Crystal & Space group & Case & Method & Remark & Result & measured \\
\hline
orthorhombic CoNiGeSi & Pmn21, orthorhombic & [100] axis strained uniaxially by -2.25% & CHGNet 0.3.0 (machine-learned potential) & - & atomic volume 12.7 Å^3/atom & - \\
orthorhombic magnesium manganese tin hydride (MgMnSn2H6) & Amm2, orthorhombic & - & MACE-MPA-0 (machine-learned potential) & - & lowest optical-branch frequency at the BZ center (negative for an imaginary mode) -162.3 1/cm & - \\
tetragonal ordered Hf0.5Ti0.5O2 & I-4m2, tetragonal & -0.8% isotropic strain within the (001) plane & PBEsol & - & strain energy per atom 1.462 meV per atom; mean in-plane stress (negative in compression) -2.253 GPa & - \\
trigonal GaIn2AsSb2 & P3m1, trigonal & - & r2SCAN & - & formation energy -0.26 eV atom⁻¹ & - \\
monoclinic lanthanum scandium tantalum oxide (LaScTa2O8) & P2, monoclinic & - & PBE & - & theoretical E_gap 3.96 eV & - \\
rhombohedral Ni-Au-Cu-Sn compound Ni4AuCuSn2 & R-3m, rhombohedral & +4.5% isotropic strain within the (0001) plane & PBE & - & theoretical E_gap 0.00 eV & - \\
orthorhombic ordered Ga0.5Al0.5P0.5Sb0.5 & Pmm2, orthorhombic & -2% isotropic strain within the (010) plane & LDA & - & strain energy per atom 8.753 meV per atom; mean in-plane stress (negative in compression) -2.964 GPa & - \\
orthorhombic Pb2Hf2N3F3 & Pmmm, orthorhombic & at 12 gigapascals & HSE06 & - & theoretical E_gap 0.24 eV & - \\
LaYLu2O6 & Pm & - & PBE & - & atomic volume 14.2 Å^3/atom & - \\
tetragonal Ca2H2ClBr & P4mm, tetragonal & - & PET-MAD-S 1.6+D3(BJ) (machine-learned potential) & - & lowest optical-branch frequency at the BZ center (negative for an imaginary mode) 107.9 1/cm & - \\
trigonal lithium magnesium aluminum fluoride (LiMgAlF6) & P-31c, trigonal & - & SevenNet-0 (machine-learned potential) & - & formation energy -3.40 eV atom⁻¹ & - \\
monoclinic InBAl4N6 & Cm, monoclinic & - & PBE & - & theoretical E_gap 2.47 eV & - \\
orthorhombic ordered Sn0.25Ge0.25Si0.5O2 & Immm, orthorhombic & - & HSE06@PBE & - & theoretical E_g^dir 4.044 eV & - \\
trigonal tellurium & - & +2% isotropic strain within the (0001) plane & PBEsol+D3(BJ) & - & atomic volume 30.7 Å^3/atom & unstrained Te (P3121): volume = 33.99 Å³/atom (diffraction) \\
rhombohedral cobalt zinc germanide (Co4ZnGe3) & R3, rhombohedral & - & r2SCAN & doubtful: it includes the strain energy of another functional's geometry & formation energy -0.07 eV atom⁻¹ & - \\
monoclinic ordered W0.75Mo0.25Si2 & C2/m, monoclinic & +3% isotropic strain within the (010) plane & LDA & - & theoretical E_gap 0.00 eV & - \\